DFT results

monoclinic La3LuO6 (No. 8) / LDA / formation energy from the elements -3.72 eV per atom
pyrochlore-type La2O7Zr2 / PBEsol / formation energy from the elements -3.57 eV per atom; vs observed: formation enthalpy -4102 kJ/mol (powder, 298 K, high-temperature oxide melt drop solution calorimetry)
orthorhombic NiSi2Ti (No. 31) / PBEsol (remark: doubtful: it includes the strain energy of another functional's geometry) / formation energy from the elements -0.62 eV per atom
Sc2O3 (R3m) / PBEsol / formation energy from the elements -3.51 eV per atom; vs observed: Sc2O3 (Ia-3): formation enthalpy -1909.9 kJ/mol (298 K)
hexagonal CoCu (No. 187) / PET-OMat-S (machine-learned potential) / formation energy from the elements 0.15 eV per atom
monoclinic GeSiW (No. 12) / PBEsol / formation energy from the elements -0.22 eV per atom
trigonal ordered InTe0.25Se0.25S0.5 (No. 156) / LDA / formation energy from the elements -0.47 eV per atom
orthorhombic Co2Fe3InIr2 (No. 47) / PBEsol / formation energy from the elements 0.09 eV per atom
Ca4Hf3ZrTe12 (P-1) / PBEsol / formation energy from the elements -1.07 eV per atom
orthorhombic Ge2HfO16Si3Sn2 (No. 25) / SevenNet-l3i5 (machine-learned potential) / formation energy from the elements -2.10 eV per atom
alpha-SnO (P4/nmm) / MACE-MPA-0 (machine-learned potential) (remark: doubtful: it includes the strain energy of another functional's geometry) / formation energy from the elements -1.39 eV per atom; vs observed: formation enthalpy -1.48 eV/atom (single crystal, 298 K)
Cd2MgHgS2Te2 (Cm) / WC (remark: doubtful: it includes the strain energy of another functional's geometry) / formation energy from the elements -0.54 eV per atom
orthorhombic B4CoLu2Ru5 (No. 65) / PBE (remark: doubtful: it includes the strain energy of another functional's geometry) / formation energy from the elements -0.43 eV per atom
tetragonal Hg2PbS5Sn2 (No. 139) / r2SCAN+rVV10 (remark: doubtful: the cell's symmetry or starting geometry may have kept it from a lower structure) / formation energy from the elements -0.40 eV per atom
ZnSiN2 (P3m1) / PBEsol / formation energy from the elements -0.61 eV per atom
monoclinic Ag6Cd3Li3Sn4 (No. 8) / rSCAN (remark: doubtful: it includes the strain energy of another functional's geometry) / formation energy from the elements -0.11 eV per atom
Pb2ZrTiO6 (P4/mmm) / r2SCAN (remark: doubtful: it includes the strain energy of another functional's geometry) / formation energy from the elements -2.64 eV per atom
orthorhombic As2OSi2 (No. 36) / PBEsol / formation energy from the elements -0.69 eV per atom
vacancy-ordered double perovskite Cl6Rb2Sn (No. 225) / r2SCAN (remark: doubtful: it includes the strain energy of another functional's geometry) / formation energy from the elements -1.76 eV per atom; vs observed: formation enthalpy -1529 kJ/mol (single crystal, 298 K)
triclinic AlBGa3InP6 (No. 1) / LDA (remark: doubtful: it includes the strain energy of another functional's geometry) / formation energy from the elements -0.33 eV per atom
As2Se3 (R-3m), sheet, 1 layer / PBE+D3 / formation energy from the elements -0.07 eV per atom
orthorhombic ordered InP0.4As0.4Sb0.2 (No. 44) / MACE-MPA-0+D3(BJ) (machine-learned potential) / formation energy from the elements -0.14 eV per atom
monoclinic ordered W0.5Mo0.5Si2 (No. 12) / SevenNet-0 (machine-learned potential) / formation energy from the elements -0.49 eV per atom
β-Si3N4 (P63/m) / r2SCAN (remark: doubtful: it includes the strain energy of another functional's geometry) / formation energy from the elements -1.33 eV per atom; vs observed: formation enthalpy -828 kJ/mol (powder, 298.15 K, fluorine combustion calorimetry)
orthorhombic BCo (No. 62) / AM05 (remark: doubtful: it includes the strain energy of another functional's geometry) / formation energy from the elements -0.51 eV per atom
MnP-type PdGe (Pnma) / LDA (remark: doubtful: it includes the strain energy of another functional's geometry) / formation energy from the elements -0.51 eV per atom
tetragonal Co2FeNi (No. 123) / LDA (remark: doubtful: it includes the strain energy of another functional's geometry) / formation energy from the elements 0.04 eV per atom
RuCoZnGe (F-43m) / PBE (remark: doubtful: it includes the strain energy of another functional's geometry) / formation energy from the elements -0.12 eV per atom
monoclinic ordered Zn0.5Cd0.5Ge0.5Si0.5O3 (No. 7) / PBEsol / formation energy from the elements -1.75 eV per atom
hexagonal C2MoSi (No. 186) / LDA / formation energy from the elements 0.29 eV per atom
Al2GaIn3Se6, sheet / r2SCAN / formation energy from the elements -0.73 eV per atom
cubic Al16Ir7Ti6 (No. 225) / optB86b-vdW (remark: doubtful: it includes the strain energy of another functional's geometry) / formation energy from the elements -0.76 eV per atom